First-principles data

GGA-PBEsol gives ZrPbO3 [No. 46] a V/N of 15.2 Å³/atom. Experimentally, ZrPbO3 (Pbam) has a volume of 14.27 Å³/atom (100 K, diffraction).
HSE predicts that MgTiN2 [R-3m] (at 4.5 GPa) has a calculated direct band gap of 2.618 eV.
LDA predicts that Ge5Si2C [No. 156] has a softest optical mode frequency at q = 0 (negative if unstable) of 62.16 cm^-1.
OFR2 predicts that AlGa3P2As2 [No. 156] has a ΔH_f of -0.46 eV per atom.
r²SCAN predicts that ordered Mg0.6Zn0.4 [No. 71] has a calculated band gap E_g of 0.00 eV.
HSE06@PBE gives vacancy-ordered double perovskite PtRb2Cl6 a calculated band gap E_g of 3.25 eV.
GFN1-xTB (tight binding) gives B7N4P3 [No. 119] (at 1.5 GPa) a V/N of 8.2 Å³/atom.
optB88-vdW gives Pt2TaAl [No. 25] (on the lattice of MgTaPt2) a calculated band gap E_g of 0.00 eV.
r²SCAN predicts that Ba6Se3TeS2 [No. 12] (-3% biaxial strain in the (001) plane, other dimensions held) has an elastic strain energy of 21.41 meV per atom and a mean in-plane stress σ_∥ (positive = tensile) of -3.364 GPa.
PET-MAD-S 1.6 (machine-learned potential) predicts that Ga2S3 [Imm2] (-0.5% biaxial strain in the (001) plane) has a V/N of 21.8 Å³/atom. Experimentally, unstrained Ga2S3 (Cc) has a volume of 21.34 Å³/atom (294 K, diffraction).
rVV10 gives P2OS2 [No. 36] a bulk modulus of 23 GPa.
GGA-PBEsol gives CdBeSi2P4 [No. 82] a hole eff. mass (directional harmonic avg.) of 0.304 m_0, a Hill shear modulus of 52.13 GPa, a Young's modulus (Voigt–Reuss–Hill average) of 130.9 GPa, a C11 of 137.9 GPa and a C12 of 62.51 GPa.
HSE gives SnLiRbCl6 [No. 149] (-1.6% biaxial strain in the (0001) plane) an ε_⊥ (normal to the (0001) plane) of 1.571 %.
r2SCAN+rVV10 gives ZnSnS2 [No. 160] a V/N of 24.3 Å³/atom.
PBEsol+SOC gives LaKS2 [No. 166] a calculated direct band gap of 2.735 eV.
LDA gives NbAu3S3Te [No. 160] a V/N of 24.8 Å³/atom.
HSE gives MgHgZnCdTe4 [Cm] (-3% biaxial strain in the (010) plane) a V/N of 32.3 Å³/atom.
GGA-PBEsol gives AlZn2CuY4 [No. 166] a ΔH_f of -0.34 eV per atom.
LDA predicts that Pb4Zn2Se3Te3 [Cm] has a ΔH_f of -0.35 eV per atom.
GGA-PBEsol gives GaIr7 [No. 225] a bulk modulus of 349 GPa.
GGA-PBEsol predicts that AuRbClF2 [No. 12] (remark: doubtful) has an average electron effective mass of 4.58 m_0.
N12 predicts that Mo3TiN4 [No. 164] has a ΔH_f of -0.66 eV per atom.
LDA gives SrCaPd2O6 [Amm2] an average electron effective mass of 1.07 m_0.
GGA-PBEsol gives CaBaPBr [No. 160] a static dielectric constant of 14.0.